DFT results

As measured, InN (P63mc) has a volume of 15.39 Å³/atom (diffraction).
Q: What does DFT-r2SCAN give for InN?
A: The volume is 15.6 Å³/atom.

Q: What does DFT-PBEsol give for Sn2ZnCdO6 in R3 (+3% biaxial strain in the (10-10) plane, other dimensions held)?
A: The energy difference ΔE with respect to the unstrained lattice is 18.90 meV atom⁻¹ and the average in-plane normal stress (+ tensile, − compressive) is 7.860 GPa.

Task: estimate the DFT-PBE result for Ca6N2SbAs in Fm-3m (-1.2% biaxial strain in the (110) plane).
Answer: calculated lowest direct band-gap energy E_dir 0.495 eV

Q: What does DFT-PBEsol give for Al2Se3 in R3 (+2.25% biaxial strain in the (0001) plane, other dimensions held)?
A: The harmonic mean of the directional hole effective masses is 1.294 m_0, the energy difference ΔE with respect to the unstrained lattice is 6.931 meV atom⁻¹ and the average in-plane normal stress (+ tensile, − compressive) is 2.017 GPa.

Task: estimate the DFT-PBEsol result for GaLaGe in P-6m2.
Answer: volume 23.0 Å³/atom

Q: What does PET-OMat-S (machine-learned potential) give for NbTaN2 in Imm2 (+2.4% biaxial strain in the (001) plane)?
A: The energy difference ΔE with respect to the unstrained lattice is 27.87 meV atom⁻¹ and the average in-plane normal stress (+ tensile, − compressive) is 16.12 GPa.

Task: estimate the DFT-PBEsol result for BaSi in Cmcm (at 0.5 GPa).
Answer: lowest q = 0 optical phonon frequency ν_opt (minus sign if imaginary) 75.62 1/cm

Task: estimate the optB88-vdW result for PdCo3 in C2/m (remark: doubtful: it includes the strain energy of another functional's geometry).
Answer: enthalpy of formation 0.09 eV per atom

Q: What does DFT-PBE give for Zn2SeTe in P3m1 (remark: without LO-TO splitting)?
A: The maximum zone-center phonon frequency (no LO-TO splitting) is 197 1/cm.

In experiments on RbGeI3 (Pm-3m), the volume is 43.07 Å³/atom (diffraction).
Task: estimate the DFT-PBE result for cubic perovskite RbGeI3.
Answer: volume 42.9 Å³/atom

Q: What does DFT-PBEsol give for MoReTaP3 in Amm2?
A: The density of states within about 0.2 eV of the Fermi energy is 0.418 states/eV per atom.

Task: estimate the rigid-ion Morse (force field) result for Zn3Mg4O7 in R-3m (-1.5% uniaxial strain along [1-100]).
Answer: volume 9.3 Å³/atom